How well do first-principles methods describe LiPdAl2 (Fm-3m)?

### Volume
| source | value | notes |
|---|---|---|
| HSE06 | 13.92 Å³/atom | calculated |
| SCAN | 13.7 Å³/atom | calculated |
| PET-OMAD-S (machine-learned potential) | 13.82 Å³/atom | calculated |
| revPBE | 14.56 Å³/atom | calculated |
| LAK | 14.24 Å³/atom | calculated |
| r²SCAN | 13.93 Å³/atom | calculated |
| LDA | 13.49 Å³/atom | calculated |
| r²SCAN+rVV10 | 13.85 Å³/atom | calculated |
| optB88-vdW | 14.21 Å³/atom | calculated |
| PBE | 14.22 Å³/atom | calculated |
| rSCAN | 13.91 Å³/atom | calculated |
| HISS | 13.84 Å³/atom | calculated |
| PBEsol | 13.82 Å³/atom | calculated |
| WC | 13.97 Å³/atom | calculated |
| expt. | 13.81 Å³/atom | diffraction |

### Lattice constant a
| source | value | notes |
|---|---|---|
| PBEsol | 6.048 Å | calculated |
| r²SCAN | 6.059 Å | calculated |
| PBE | 6.104 Å | calculated |
| expt. | 6.046 Å | diffraction |